Simulation summary

DFT (r2SCAN) gives Ir2Ru (space group P-3m1) a volume of 14.0 Å³ per atom. DFT (r2SCAN) gives Ga2Cu2ZrHf (space group P-6m2) a volume of 16.3 Å³ per atom. r2SCAN+rVV10 gives pyrite-type CdS2 (space group Pa-3) a volume of 21.0 Å³ per atom. DFT (r2SCAN) predicts that Zr3HfO8 (space group P-1) has a volume of 11.7 Å³ per atom. DFT (r2SCAN) predicts that Ti3Ba2O8 (space group P4bm) has a volume of 16.6 Å³ per atom. As measured, Bi4Te3 (R-3m) has a volume of 34.22 Å³/atom (diffraction). DFT-LDA gives pilsenite (Bi4Te3) (space group R-3m) a volume of 32.9 Å³ per atom. rev-vdW-DF2 gives GaIrSr2 (space group R3m) a volume of 32.1 Å³ per atom. DFT (r2SCAN) gives TiNbAlC (space group P63mc) a volume of 14.2 Å³ per atom. When SnO2 (P42/mnm) is measured, the volume is 11.92 Å³/atom (diffraction). r2SCAN+rVV10 gives cassiterite (tin dioxide) a volume of 12.0 Å³ per atom. In the lab, Ba2NiO6H6 (P21/c) shows a volume of 10.58 Å³/atom (298 K, diffraction). r2SCAN+U gives Ba2NiO6H6 (space group P2_1/c) a volume of 10.6 Å³ per atom. Experiment gives Bi3O2S3 (I4/mmm) a volume of 20.31 Å³/atom (diffraction). r2SCAN+rVV10 gives Bi3O2S3 (space group I4/mmm) a volume of 20.5 Å³ per atom. DFT (r2SCAN) predicts that MnNi4 (space group I4/m) has a volume of 11.1 Å³ per atom.